DFT results

## In₆GeS in P6̄m2, no. 187
GGA-PBE results
density of states within about 0.2 eV of the Fermi energy: 0.439 states/eV per atom

## Hf₂Si₃C₃Sn₂ in R3m, no. 160
r²SCAN results
remark: doubtful: it includes the strain energy of another functional's geometry
ΔE_f: 0.38 eV per atom

## spinel Hf₃N₄
PET-OMat-S (machine-learned potential) results
ΔE_f: -1.73 eV per atom

## Sn₆Fe₆Pr in Cmcm, no. 63
GGA-PBE results
unit-cell edge length a: 9.042 Å
b: 18.88 Å
length of lattice vector c: 5.462 Å

## GaTe, 2D sheet, biaxial in-plane strain ε = +2%
LDA results
CBM effective mass: 0.11 mₑ

## Al4PAs2Sb in R3m, +0.5% uniaxial strain along [0001]
r²SCAN results
remark: without LO-TO splitting
highest phonon wavenumber at q = 0 (without LO–TO splitting): 429 cm⁻¹

## SiO2 in P6222, +2% biaxial strain in the (10-10) plane
GGA-PBEsol results
calculated E_g: 5.36 eV
expt.: unstrained SiO2 (amorphous, fused silica): band gap 9.0 eV (298 K)

## BN in Fmm2, no. 42
LDA results
mean atomic volume: 8.7 Å^3/atom
expt.: BN (F-43m): volume 5.91 Å³/atom (diffraction)

## GeSc₂Sb₂Te₇ in P3m1, no. 156
rVV10 results
elastic constant C13: 23.19 GPa
elastic constant C33: 56.41 GPa
elastic constant C44: 24.47 GPa

## Sc₂BaSi₂O₈ in P3̄, no. 147
SevenNet-l3i5 (machine-learned potential) results
mean atomic volume: 17.1 Å^3/atom

## Hf4ZrCN4 in R3m, +1% biaxial strain in the (0001) plane
GGA-PBE results
unit-cell edge length a: 3.266 Å
length of lattice vector c: 39.26 Å
density ρ: 11.99 g/cc
average distance from each atom to its closest neighbor: 2.283 Å
min. N–1NN distance: 2.260 Å
distance from nitrogen to the furthest atom in its first coordination sphere: 2.330 Å

## MnLi₆Cl₈ in Fm3̄m, no. 225
GGA-PBE results
density ρ: 2.275 g/cc
average distance from each atom to its closest neighbor: 2.559 Å
unit-cell edge length a: 10.35 Å
⟨d_NN⟩ (Li site, 6-fold coordination): 2.589 Å

## ZrAl₂BaO₆ in R32, no. 155, under an applied pressure of 8 GPa
HSE06@PBE results
calculated E_g: 5.02 eV

## Mg₄CaBaP₄ in P2/m, no. 10
PET-OMat-S (machine-learned potential) results
bulk modulus B: 53 GPa

## ZrN in P6₃/mmc, no. 194, biaxially strained by +0.8% in the (0001) plane
r²SCAN results
mean atomic volume: 12.2 Å^3/atom
expt.: unstrained ZrN (Fm-3m): volume 11.99 Å³/atom (diffraction)

## rutile-type PdF₂ in P4₂/mnm, no. 136
GGA-PBEsol results
remark: doubtful
average distance from each atom to its closest neighbor: 2.082 Å

## ZnPbTe₂, 2D sheet, biaxial in-plane strain ε = -0.5%
PBE0@PBE results
calculated E_g: 2.47 eV

## NiFeMn₂ in P4mm, no. 99, +4.5% strain along [100], no Poisson relaxation
MEAM (force field) results
E(ε) − E(0): 16.02 meV atom⁻¹
uniaxial stress (+ tensile, − compressive): 8.839 GPa

## Bi3AsO7 in P-1, -0.5% biaxial strain in the (001) plane
LDA results
hole effective mass (harmonic mean over directions): 1.891 mₑ

## NiPt₂Fe in P4/mmm, no. 123, biaxially strained by +1% in the (110) plane
r²SCAN results
remark: doubtful
average v_F: 4.389 10⁵ m/s

## wurtzite CdS in P6₃mc, no. 186
SevenNet-l3i5 (machine-learned potential) results
mean atomic volume: 26.2 Å^3/atom
expt.: volume 25.12 Å³/atom (diffraction)

## Ti₂ZrHfO₈ in C222, no. 21, biaxially strained by +2% in the (100) plane
CHGNet 0.3.0 (machine-learned potential) results
E(ε) − E(0): 4.734 meV atom⁻¹
average in-plane stress (tensile positive): 2.988 GPa

## MnP-type NiSi, +1.2% uniaxial strain parallel to [001]
GFN1-xTB (tight binding) results
remark: doubtful: it relaxed to a cell whose proportions differ from the given one's by over 8%; without LO-TO splitting
highest phonon wavenumber at q = 0 (without LO–TO splitting): 291 cm⁻¹
expt.: NiSi (Pnma): highest zone-centre phonon 398 cm⁻¹ (film, Raman scattering at room temperature)

## Al₂Cu₃ScO₆ in C2/m, no. 12
HSE03 results
calculated E_g^dir: 3.359 eV